Calculated properties

In2PBi in R3m, on the lattice of In2PSb by DFT (PBEsol) => N(E) within ~0.2 eV of EF 0.139 states/eV per atom
MgZnO2 in R3m, at 12 GPa by rigid-ion Morse (force field) => atomic volume 11 A^3/atom
Cr3Si-type Ta3Si, +3% strain along [110], no Poisson relaxation by PET-OMat-S (machine-learned potential) => strain energy Es 13.63 meV atom⁻¹, uniaxial stress (+ tensile, − compressive) 8.443 GPa
tetragonal NbZrSi2O8 in I-4m2, #119, uniaxial strain ε = +2.4% along [001] by DFT (PBEsol) => N(E) within ~0.4 eV of EF 0.267 states/eV per atom, strain energy Es 7.248 meV atom⁻¹, uniaxial stress (+ tensile, − compressive) 8.938 GPa
rock-salt potassium fluoride by optB86b-vdW => atomic volume 19 A^3/atom [observed: volume = 19.11 Å³/atom (diffraction)]
KScSn2O6 in Amm2 by DFT (r2SCAN) => direction-averaged hole mass mh (harmonic mean) 1.579 m_0
orthorhombic LiInSn2O6 in Pmm2, #25 by DFT (PBE) => computed Eg^dir 1.042 eV
spinel CuRh2Se4, under biaxial strain of -0.5% in the (110) plane by DFT (PBEsol) (remark: doubtful: the average over energy may be far from the value at the Fermi level itself, and can even change the other way) => N(E) within ~0.4 eV of EF 0.436 states/eV per atom